| compound | symmetry | method | remark | result | experiment |
|---|---|---|---|---|---|
| K$_{3}$SmGa$_{3}$B$_{12}$S$_{12}$I | P6$_{3}$22, hexagonal | r2SCANh | 4f levels left out | theoretical smallest direct band-gap energy E$_{g}$,dir 3.39 eV | optical gap 2.35 eV (diffuse reflectance) |
| Cu2ZnSnS4 | I-4 | r2SCAN+rVV10 | - | cohesion energy 3.79 eV per atom | - |
| Co2MnGe | Fm-3m | PET-OMATPES (a learned potential that was trained on r2SCAN), at its own relaxed structure and not DFT's | - | ΔE$_{f}$ -0.3 eV per atom | formation enthalpy -126.4 kJ/mol (powder, 298 K, high-temperature direct synthesis calorimetry) |
| scheelite-type PbWO$_{4}$ | - | r2SCANh | - | atomic volume 15 Å³/atom | volume 14.99 Å³/atom (290 K, diffraction) |
| α-Bi$_{2}$Mo$_{3}$O$_{12}$ | - | revTPSS | - | atomic volume 14 Å³/atom | volume 13.99 Å³/atom (diffraction) |
| 2H-MoSe$_{2}$ | - | PBE0 | - | atomic volume 23 Å³/atom | - |
| AgAuTe4 | P2/c | optB86b-vdW | - | shear modulus (isotropic average) 21.6 GPa; Young's modulus (isotropic average) 54.5 GPa; isotropic Poisson ratio ν 0.259; c$_{11}$ 63.2 GPa; c$_{12}$ 30.6 GPa; c$_{13}$ 22.9 GPa | - |
| wolframite NiWO$_{4}$ | - | optB86b-vdW | - | cell length a 4.551 Å; b lattice parameter 5.660 Å; lattice parameter c 4.920 Å; unit cell parameter beta 89.85 degrees | a = 4.599, b = 5.664, c = 4.91 Å (powder X-ray diffraction, on the paper's own axes) |